| Compound | Symmetry | Case | Functional | Result | experiment |
|---|---|---|---|---|---|
| hexagonal Mg2PtIn | P63/mmc, #194 | - | r²SCAN | bulk modulus 89 GPa | - |
| LaScSeS2 | Pnma | - | HSE | net moment 0.0 μB per atom | - |
| trigonal Sc5O4N2 | P-3m1, #164 | - | r²SCAN | shear modulus 94 GPa; Young's modulus 239 GPa | - |
| Ba6V12O35(O2) | P1 | - | r²SCAN | volume 16 Å³ per atom | - |
| β-quartz SiO2 | - | - | r²SCAN | energy of formation -3.0 eV per atom | SiO2 (low quartz (α), P3121): formation enthalpy = -910.7 kJ/mol (298 K) |
| monoclinic NaAg16Hg6RuSi8O32 | C2, #5 | - | HSE | computed band gap 1.4 eV | - |
| rhombohedral Al3CrO6 | R3, #146 | H_i defect | r²SCAN+U | binding energy of one added H atom -2.43 eV; volume that one added H atom takes up 1.1 Å³; change of the cell's net moment with one H atom added 1 μB | - |
| orthorhombic GeSi7 | Pmma, #51 | - | r²SCAN | energy of formation 0.0 eV per atom | - |
| tetragonal BeTe | P42/mnm, #136 | - | r²SCAN+rVV10 | computed least direct gap 2.50 eV | BeTe (zinc blende, F-43m): smallest direct gap = 4.1 eV (300 K, optical reflection) |
| Ta2Ru4SnGe | P4/mmm | (111) surface | r²SCAN | work function 4.0 eV | - |
| orthorhombic Cs2MgS3 | Pbcm, #57 | - | r²SCAN+rVV10 | net moment 0.0 μB per atom | - |
| rhombohedral CaNi9Al9 | R3m, #160 | - | r²SCAN | density 5.36 g/cm³; energy above competing phases 44 meV/atom; cohesive energy 4.61 eV/atom; states at Fermi level 0.44 per eV per atom | - |
| hexagonal Y3Zr2Sn3 | P63/mcm, #193 | - | r²SCAN | bulk modulus 83 GPa | - |
| Hg2CdTe2S | Cmc21 | - | r²SCAN+rVV10 | net moment 0.0 μB per atom | - |
| Li2MgGeSe4 | I-42m | - | r²SCAN+rVV10 | computed band gap 2.2 eV | - |
| Na6Th7GeF30 | R-3 | - | r²SCAN | energy of formation -3.9 eV per atom | - |
| orthorhombic NaPd2PtSi2 | Imm2, #44 | He_i defect | r²SCAN | change of the cell's net moment with one He atom added 0.00 μB | - |
| hexagonal Hf5Ga3 | P63/mcm, #193 | - | r²SCAN | volume 19 Å³ per atom | volume = 19.48 Å³/atom (diffraction) |
| cubic Cs2AgAlF6 | Fm-3m, #225 | - | HSE | volume 17 Å³ per atom | - |
| Li24NiZn7P4 | P3m1 | - | GGA-PBEsol | energy of formation -0.4 eV per atom | - |
| cubic Sc7Co12Ni5 | P-43m, #215 | neutral V_Ni defect | r²SCAN | change of the net moment by a vacancy -1.5 μB | - |
| (10-10) hexagonal PtIn surface | P63/mmc, #194 | slab: large | r²SCAN | adsorption energy of O by r2SCAN 2.25 eV; adsorption energy of OH by r2SCAN 0.29 eV; adsorption energy of O less that of OH by r2SCAN 1.96 eV | - |
| Ga4NbO8 | C2/m | - | r²SCAN | net moment 0.0 μB per atom | - |
| cubic BaGe2 | P4332, #212 | - | GGA-PBEsol | shear modulus 26 GPa; Young's modulus 66 GPa | - |
| (001) tetragonal PtCu2Ag5 surface | P4/mmm, #123 | - | r²SCAN | surface energy 1.1 J/m² | - |
| Co2Zn3 | P4132 | (111) surface, slab: large | r²SCAN | adsorption energy of O by r2SCAN -0.61 eV | - |
| trigonal LiIrTeO6 | P-31c, #163 | - | r²SCAN | energy of formation -1.1 eV per atom | - |
| orthorhombic CaAlO(BO3) | Ccc2, #37 | - | an estimate of Ce³⁺'s light (r²SCAN+U ΔSCF and a learned potential's force constants, scaled to measurement) | estimated energy of Ce³⁺'s 5d-4f emission 3.51 eV | - |
| (111) monoclinic Co4CuGa9Ge2 surface | P2, #3 | non-spin-polarized | r²SCAN+rVV10 | surface energy 1.3 J/m² | - |
| stillwellite-type BaBPO5 | - | - | r²SCAN | volume 13 Å³ per atom | volume = 12.92 Å³/atom (diffraction) |
| cubic Ru3Ge4As3 | Im-3m, #229 | - | r²SCAN+rVV10 | energy of formation -0.3 eV per atom | - |
| Ru2GaP | P21 | - | r²SCAN+rVV10 | shear modulus 94 GPa; Young's modulus 243 GPa | - |